Computed values

Task: estimate the DFT (LDA) result for the (100) surface of ScGa (Cmcm) (11.9 Å film).
Answer: density of states N(E) averaged over approximately E_F ± 0.2 eV 1.005 states/eV per atom

Task: estimate the DFT-PBEsol result for Mo replacing Ti (Mo(Ti)) in Ti-Pd-Au compound TiPd2Au4 (No. 12) (on 1 of 4 sublattice sites).
Answer: density of states N(E) averaged over approximately E_F ± 0.4 eV 0.486 states/eV per atom

Task: estimate the r2SCAN+SOC result for the (100) face of Hf-Mo-Zn compound Hf2MoZn2 (No. 65) (7.3-Å-thick slab) (remark: doubtful: it includes the strain energy of another functional's geometry).
Answer: E_surf 2.0 J/m²

Q: What does DFT-HSE06 give for KCdFBr2 (No. 11)?
A: The ρ_calc is 3.713 g/cm³, the mean distance to the closest neighbouring atom is 2.499 Å, the unit-cell edge length a is 7.581 Å, the cell length b is 4.136 Å, the cell length c is 9.995 Å and the conventional unit-cell parameter β is 109.5 °.

Task: estimate the DFT-r2SCAN result for the titanium palladium antimonide Ti6PdSb (No. 200).
Answer: calculated bandgap energy 0.0 eV

Q: What does DFT (LDA) give for a neutral S-on-Bi antisite in Y5Bi4S (I4/m) (30-atom cell, from the pure elements) (remark: doubtful: it includes the strain energy of another functional's geometry)?
A: The formation energy is -1.7 eV.

Q: What does DFT-HSE06 give for YSc4In3N8 (P2/m)?
A: The calculated largest eigenvalue gap in the neighborhood of the Fermi level is 2.153 eV and the calculated energy of the lowest unoccupied state relative to the highest occupied state is 2.153 eV.

Task: estimate the mBEEF result for Cd replacing Al (Cd(Al)) in chalcopyrite AgAlTe2 (on 1 of 8 sublattice sites) (remark: doubtful: it includes the strain energy of another functional's geometry).
Answer: energy of substitution 1.0 eV

Task: estimate the DFT-PBEsol result for Y2Sc2Cu4O4TeSe3 (No. 107).
Answer: energy of mixing ΔE_mix (reference states: YScCu2O2Se2 and YScCu2O2Te2, both in space group P4mm) -0.154 meV atom⁻¹

Task: estimate the DFT-r2SCAN result for neutral antisite S on the Pd sublattice (S(Pd)) in uranium palladium sulfide UPd2S4 (No. 15) (28-atom simulation cell).
Answer: calculated largest eigenvalue gap in the neighborhood of the Fermi level 0.392 eV and calculated energy of the lowest unoccupied state relative to the highest occupied state 0.392 eV

Task: estimate the MS-B86bl result for Mg2La3Al7 (R-3m).
Answer: density of states N(E) averaged over approximately E_F ± 0.4 eV 0.419 states/eV per atom

Task: estimate the GW (G₀W₀@r2SCAN) result for ordered In0.2Al0.2Ga0.6Sb (No. 8).
Answer: calculated bandgap energy 1.0 eV

Q: What does HSEsol give for the (110) face of Ti-Mo compound Ti5Mo (No. 2) (5.3-Å-thick slab)?
A: The calculated bandgap energy is 0.0 eV.

Task: estimate the DFT-PBEsol result for Eu substituting for Ca in CaPd6Bi (P4/mmm) (1 in 4).
Answer: unit-cell edge length a 4.069 Å, cell length c 8.097 Å, mean distance between the dopant and its 12 nearest neighbours 2.897 Å and per-atom volume change ΔV/V_0 0.519 %

Q: What does DFT-HSE06 give for Ir3Cu (P4/mmm)?
A: The compression modulus is 298 GPa.

Task: estimate the MACE-MPA-0 (machine-learned potential) result for PbGe11O16 (No. 21).
Answer: ΔE_f -1.4 eV atom⁻¹

Q: What does DFT-PBEsol give for the (110) face of Ta-Au-Al compound Ta2AuAl (No. 123) (6.0-Å-thick slab)?
A: The work function φ is 4.2 eV.

Q: What does DFT-r2SCAN give for a (001)-oriented CeTeCl surface (No. 129) (8.1-Å-thick slab)?
A: The magnetization M is 0.3 Bohr magnetons per atom.

Q: What does DFT-PBEsol give for the lanthanum copper tin antimonide LaCu2SnSb (No. 129) (remark: without LO-TO splitting)?
A: The ω_max(Γ) is 225 cm-1.

Q: What does DFT (LDA) give for Bi replacing Se (Bi(Se)) in ordered Cd0.5Hg0.5Se (No. 122) (on 1 of 16 sublattice sites)?
A: The energy of substitution is 1.7 eV.

Q: What does rVV10 give for a sheet of Ga4Se3S (C2/m) (1 layer) (remark: doubtful)?
A: The ionization potential (IP) is 6.0 eV.

Q: What does DFT-r2SCAN give for the Mn-Ni-Al compound MnNi6Al (No. 123)?
A: The magnetization M is 0.8 Bohr magnetons per atom.
As measured, Mn0.5Al0.5Ni3 (alloy, Pm-3m) has a saturation moment per atom of 0.465 μB (Spontaneous magnetisation extrapolated to 0 K).

Task: estimate the DFT-PBEsol result for the (100) surface of AgAl3 (P4/nmm) (7.2 Å film).
Answer: work function φ 4.2 eV

Task: estimate the DFT-HSE06 result for Zn replacing Cd (Zn(Cd)) (site 2 of 2) in barium cadmium arsenide Ba2Cd2As3 (No. 12) (on 1 of 12 sublattice sites).
Answer: energy of substitution 0.0 eV

Task: estimate the DFT-HSE06 result for Nb7Ru (I4/mmm).
Answer: calculated bandgap energy 0.0 eV

Task: estimate the SevenNet-0 (machine-learned potential) result for a (100)-oriented Li2HgSiSe4 surface (No. 121) (5.7-Å-thick slab).
Answer: E_surf 0.4 J/m²

Q: What does DFT-HSE06 give for the neutral As vacancy (V(As)) (next to 4 Ga) in ordered In0.5Ga1.5NAs (No. 6) (pure-element reservoirs, 32-atom supercell) (remark: doubtful: it includes the strain energy of another functional's geometry)?
A: The formation energy is 1.1 eV.

Q: What does DFT-PBEsol give for Ga19Sn2P15Sb6 (No. 8) (dopants close together)?
A: The calculated energy of the lowest unoccupied state relative to the highest occupied state is 0.000 eV.

Q: What does LDA+SOC give for P replacing Se (P(Se)) (site 3 of 3) in yttrium gold selenide Y6AuSe5 (No. 12) (doped with 20% phosphorus)?
A: The density of states N(E) averaged over approximately E_F ± 0.4 eV is 0.430 states/eV per atom.

Q: What does mBEEF give for a two-dimensional crystal of Co2AsTe2?
A: The work function φ is 4.9 eV.

Q: What does r2SCAN+SOC give for the (10-10) face of scandium iridium antimonide Sc6IrSb2 (No. 189) (19.8-Å-thick slab)?
A: The calculated bandgap energy is 0.0 eV.

Q: What does DFT (LDA) give for the (100) face of potassium indium bromide K3InBr4 (No. 139) (16.3-Å-thick slab) (remark: doubtful: it includes the strain energy of another functional's geometry)?
A: The E_surf is 0.2 J/m².